At the HSE06 level, TaB2 (I41/amd) (remark: doubtful: it includes the strain energy of another functional's geometry) shows an energy of formation of -0.71 eV per atom. Experiment gives TaB2 (P6/mmm) a formation enthalpy of -189 kJ/mol (at 298 K, by fluorine bomb calorimetry).
At the LDA level, a neutral La-on-Y antisite in LaYGaAl intermetallic (F-43m, #216) (relative to the pure elements, supercell of 32 atoms) (remark: doubtful: it includes the strain energy of another functional's geometry) shows a defect formation energy of 0.15 eV.
According to LDA, a Re atom occupying a Mg lattice site (site 1 of 2) in Mg2SiO4 (P-3m1, #164) (substituted fraction x = 1/8) (remark: doubtful: it includes the strain energy of another functional's geometry) has a substitution energy of 8.29 eV.
At the r2SCAN level, PtCu3Al4 intermetallic (Im-3m, #229) shows a volume of 13.3 Å³ per atom.
According to PBEsol, TeSePtS6 (Cm, #8) (remark: doubtful: it includes the strain energy of another functional's geometry) has an energy of mixing from Te2PtS6 and Se2PtS6 in the C2/m structure of 22.01 meV/atom.
At the HSEsol level, NbReS4 (niobium rhenium sulfide) (P-1, #2) (remark: doubtful) shows a calculated band gap of 0.24 eV. In experiments on NbReS4 (alloy, P-6m2), the optical gap is 1.03 eV (1 layer, FTIR absorption onset).
At the TM level, V13Cr3 intermetallic (Amm2, #38) shows a density of states within about 0.4 eV of the Fermi level of 1.399 states/eV per atom.
According to HSE06, a Zn atom occupying an Al lattice site (next to 10 Al) in LaMnAl11 intermetallic (P-1, #2) (substituted fraction x = 1/22) has a substitution energy of -0.10 eV.
According to HSE06, a (001) slab of ScAu2Si (scandium gold silicide) (Cmcm, #63) (6.9 Å thick film) (remark: doubtful: it includes the strain energy of another functional's geometry) has a surface energy of 1.50 J/m².
According to r2SCAN+D3(BJ), a neutral C-site vacancy (site 6 of 6) in C6NH6Br3 (P21/m, #11) (supercell of 32 atoms) has a mean outward shift of the defect site's first shell of neighbours of -0.712 Å and a largest shift of a host atom of 0.929 Å.
At the PBEsol level, a neutral O vacancy (site 3 of 7) in Gd2CuS2Te2O14 (P-1) (42-atom cell) shows a calculated widest gap near the Fermi level of 0.921 eV and a calculated gap between filled and empty levels of 0.725 eV.
According to PBEsol, SrCaZnS3 (strontium calcium zinc sulfide) (Cmcm, #63) has a median energy of the optical transitions of 5.867 eV.
According to r2SCAN+rVV10, a (100)-oriented Zr2N2O surface (I4/mmm, #139) (12.0 Å thick film) has an ionization potential of 4.90 eV.
At the PBEsol level, the (101) surface of BaRuP (P4/nmm) (11.2 Å film) shows a surface energy of 0.99 J/m².
According to r2SCAN, Zr8Cr2FePt (C222) (remark: doubtful: it includes the strain energy of another functional's geometry) has an energy of formation of -0.09 eV per atom.
At the rev-vdW-DF2 level, HfTiTe2 (hafnium titanium telluride) (P-62m, #189) (remark: doubtful: it includes the strain energy of another functional's geometry) shows an energy of mixing from TiTe and HfTe in the P-6m2 structure of 0.201 meV/atom.
At the HSE06 level, a (100) slab of TaWN (tantalum tungsten nitride) (P4/nmm, #129) (4.6 Å thick film) (remark: doubtful: it includes the strain energy of another functional's geometry) shows a surface energy of 3.65 J/m².
According to PBEsol, a (110) slab of V2FeGa intermetallic (Ama2, #40) (9.3 Å thick film) has a surface energy of 2.74 J/m².
At the PBEsol level, a Co atom occupying a Fe lattice site in FeNi5P (iron nickel phosphide) (P4/mmm, #123) (substituted fraction x = 1/4) shows a density of states within about 0.4 eV of the Fermi level of 0.726 states/eV per atom, a spin polarisation near the Fermi level of -36.74 %, a net spin moment of the cell of 17.21 μB and a largest spin moment on one atom of 3.062 μB.
At the r2SCAN level, the (110) surface of ZrTi2C3 (I4/mmm) (8.9 Å film) shows a mean distance to the nearest neighbour of 2.147 Å, a distance between the film's outermost nuclei of 6.862 Å and a shortest distance between two atoms of 2.082 Å.
According to r2SCAN, a neutral Pu-site vacancy in PuRh3 intermetallic (Pm-3m, #221) (supercell of 32 atoms) has a density of states within about 0.4 eV of the Fermi level of 0.978 states/eV per atom, a spin polarisation near the Fermi level of 21.32 %, a net spin moment of the cell of 25.43 μB and a largest spin moment on one atom of 4.222 μB.
According to HSE06, a (110) slab of In2SnS (indium tin sulfide) (I-42d, #122) (6.6 Å thick film) has an electron affinity of 3.94 eV.
According to HSE06, a (001) slab of VIr2Al8 intermetallic (Immm, #71) (16.6 Å thick film) has a calculated band gap of 0.00 eV.
According to r2SCAN+D3(BJ), the neutral Zn self-interstitial in Cd3Zn5S4Se4 (P3m1, #156) (relative to the pure elements, supercell of 48 atoms) (remark: doubtful: it includes the strain energy of another functional's geometry) has a defect formation energy of 1.93 eV.
At the B1WC level, H8CdC4N6S4 (P-1, #2) shows a calculated widest gap near the Fermi level of 4.616 eV and a calculated gap between filled and empty levels of 4.616 eV.
According to PBEsol+DMFT, Cu6MnWSe8 (P-4m2) has a largest lasting moment of a d shell in the paramagnet of 3.747 μB and a largest instantaneous moment of a d shell of 3.944 μB.
At the r2SCAN+rVV10 level, a Cr atom occupying a Nb lattice site (site 2 of 2) in Nb2Mo2S3Se5 (P3m1, #156) (substituted fraction x = 1/6) shows a substitution energy of 1.24 eV.
At the HSE06 level, chalcopyrite CdSiAs2 shows a calculated widest gap near the Fermi level of 1.479 eV and a calculated gap between filled and empty levels of 1.479 eV. Experimentally, it has a band gap of 1.55 eV (chalcopyrite).
At the r2SCAN+rVV10 level, a Bi atom occupying a Ge lattice site in CaB2GeO6 (R-3, #148) (substituted fraction x = 1/4) shows a substitution energy of 3.64 eV.
According to HSE06, LiAgCu16 (C2/m) has a volume of 12.4 Å³ per atom.
According to PBEsol, a (110) slab of LaIrAl2 intermetallic (Cmcm, #63) (7.8 Å thick film) has a work function of 4.28 eV.
At the r2SCAN level, Fe5Ge3 (C2/c) shows a density of states within about 0.4 eV of the Fermi level of 0.525 states/eV per atom, a spin polarisation near the Fermi level of -37.88 % and a largest spin moment on one atom of 2.708 μB. In the lab, Fe5Ge3 (B8_2, P63/mmc) shows an ordered moment of 1.3 μB (for Fe, 0 K, 2a site).